When W3S2Se2Te2 (P3m1, no. 156) (-3% isotropic strain within the (0001) plane) is calculated with vdW-DF-cx, the energy relative to the unstrained cell is 30.12 meV/atom and the mean in-plane stress, positive in tension is -7.822 GPa. We ran PBEsol+DMFT on BaRuSbO6 (P312, no. 149) and found that its largest lasting moment of a d shell in the paramagnet is 2.416 μB and its largest instantaneous moment of a d shell is 2.725 μB. We ran HSE06 on Sr3NiN2O (P4/mmm, no. 123) (remark: not the ground state) and found that its net moment is 0.29 μB/atom. When SrMg2La (Fm-3m) is calculated with WC, the elastic constant C44 is 28.90 GPa, the Poisson's ratio (Hill average) is 0.242, the longitudinal speed of sound in a polycrystal is 3.857 km/s, the transverse speed of sound in a polycrystal is 2.249 km/s and the elastic Debye temperature is 232.9 K. When the zinc aluminum tin nitride ZnAl2SnN4 (Pm, no. 6) is calculated with PBEsol, the lowest optical phonon at the zone centre (negative if imaginary) is 109.6 cm⁻¹. When ordered Hf0.5Zr0.25Ti0.25Si (Pm, no. 6) (-4.5% uniaxial deformation along [100]) is calculated with SevenNet-0 (machine-learned potential), the volume is 16.5 Å³/atom. We ran HSE06 on ordered AgAlS1.5Te0.5 (C2, no. 5) (-0.8% uniaxial deformation along [001]) and found that its longest distance from Al to its first shell of neighbours is 2.272 Å and its mean transverse strain is 0.330 %. We ran PBEsol on the scandium tungsten oxide Sc6WO12 (R-3, no. 148) ((0001) biaxial strain, ε∥ = +2.4%, ε⊥ = 0) and found that its theoretical smallest direct gap is 3.215 eV. When SrCaIrPtSn4 (Amm2, no. 38) (-0.5% isotropic strain within the (001) plane) is calculated with r2SCAN, the lattice constant a is 7.608 Å, the lattice constant b is 4.351 Å, the lattice constant c is 11.36 Å, the density is 8.740 g/cm³, the mean distance to the nearest neighbour is 2.840 Å and the shortest distance from Sr to its first shell of neighbours is 3.136 Å. When Se (C2/c) is calculated with r²SCAN+rVV10, the theoretical band gap is 1.09 eV. When Se (gray, helical chains, P3121) is measured, the band gap is 1.84 eV. When Mo6MnFeAl4C4 (Cm, no. 8) (+1.6% uniaxial deformation along [010]) is calculated with MACE-MPA-0 (machine-learned potential), the energy relative to the unstrained cell is 2.154 meV/atom and the uniaxial stress, positive in tension is 3.422 GPa. When V5MoFe4 (P4/mmm) is calculated with PBEsol (remark: doubtful), the lattice constant c is 14.14 Å. When B6P3AsSb2 (P3m1, no. 156) is calculated with r2SCAN, the lattice constant a is 3.415 Å, the lattice constant c is 16.78 Å, the density is 4.667 g/cm³ and the mean distance to the nearest neighbour is 2.021 Å. We ran GAM on MgGeIn2Sb2O8 (Cm) (on the lattice of MgGeAl2In2O8) and found that its mean electron mass is 0.58 m_e. When the thulium manganese germanide TmMn2Ge2 (I4/mmm, no. 139) is calculated with SCAN+rVV10, the density of states within about 0.2 eV of the Fermi level is 0.842 states/eV per atom, the spin polarisation near the Fermi level is -66.51 % and the largest spin moment on one atom is 2.515 μB. Measurements on TmMn2Ge2 (I4/mmm) find an ordered moment of 6.63 μB (polycrystal, for Tm, 2 K, neutron powder diffraction). When SrMg2Nb2O8 (R3m) is calculated with HSE06+BSE, the binding energy of the lowest direct exciton is 0.939 eV, the energy of the lowest bright exciton is 4.393 eV and the refractive index at 589 nm with excitons is 1.986.